DFT results

compound; space group; system; experimental value; functional; remark; result
orthorhombic TiO₂; Imma; point defect Er_Ti, biaxial ε_∥ = +3% on (100), doping level 1/10; undoped TiO2 (anatase, I41/amd): band gap = 3.3 eV (powder, UV-vis diffuse reflectance); PBE0+D3(BJ); doubtful; calculated widest gap near the Fermi level 2.747 eV
rhombohedral Hf₂CN; R3̄m; (112̄0)-oriented surface, 8.0 Å thick layer; -; GGA-PBEsol; -; surface energy 3.49 J/m²
hexagonal Hf₂S; P6₃/mmc; (101̄0)-oriented surface, 5.8 Å thick layer; -; GGA-PBEsol; -; "mean distance to the nearest neighbour 2.515 Å; distance between the film's outermost nuclei 4.431 Å; shortest distance between two atoms 2.484 Å"
ordered GeS₁.₅Se₀.₅; -; point defect Te_S (site 2 of 3) in a sheet, sublattice concentration 1/18; -; DFT-LDA; -; substitution energy 0.88 eV
monoclinic InAlO₃; C2/m; (100)-oriented surface, 12.6 Å thick layer; -; GGA-PBE; doubtful: it includes the strain energy of another functional's geometry; surface energy 0.37 J/m²
zinc-blende SnC; -; -; -; DFT-LDA; -; calculated band gap 0.98 eV
CdZn3O4; Cm; -; -; MACE-MPA-0 (machine-learned potential); -; "shear modulus (Hill average) 31.16 GPa; Young's modulus (Hill average) 85.65 GPa"
Ru2N; R-3m; -; -; r²SCAN; -; "density of states within about 0.2 eV of the Fermi level 1.063 states/eV per atom; mean Fermi velocity 4.336 10⁵ m/s"
monoclinic Cd₃Zn₂Se₄Te; Cm; -; -; PET-MAD-S 1.6 (machine-learned potential); -; "shear modulus (Hill average) 19.32 GPa; Young's modulus (Hill average) 51.27 GPa; Poisson's ratio (Hill average) 0.327; longitudinal speed of sound in a polycrystal 3.686 km/s; transverse speed of sound in a polycrystal 1.870 km/s; elastic Debye temperature 207.0 K"
tetragonal ordered In₀.₅Al₀.₅Sb; I4̄2d; point defect Al_Sb×, 32-atom cell, μ_i = μ_i(pure element); -; PBE+D3(BJ); doubtful; formation energy 1.89 eV
hexagonal BaTaS₃; P6₃/mmc; (101̄0)-oriented surface, 17.6 Å thick layer; -; GGA-PBE; -; work function 2.99 eV
trigonal SnGe₄C; P3m1; (112̄0)-oriented surface, 3.9 Å thick layer; -; PET-OMat-S (machine-learned potential); -; surface energy 0.25 J/m²
monoclinic BaSrCa₄F₁₂; C2/m; -; -; GGA-PBE; -; formation energy -3.87 eV per atom
ZrSSe; P63mc; sheet, 4 layers; -; GGA-PBE; doubtful; ionization potential 5.77 eV
cubic ordered PbTe₀.₇₅Se₀.₂₅; Pm3̄m; -; -; PET-MAD-S 1.6 (machine-learned potential); doubtful: the cell and its end members may not have kept one structure; energy of mixing from PbSe and PbTe in the Fm-3m structure 25.70 meV/atom
In4AlAs5; R3m; -; -; PET-MAD-S 1.6 (machine-learned potential); -; elastic constant C44 23.63 GPa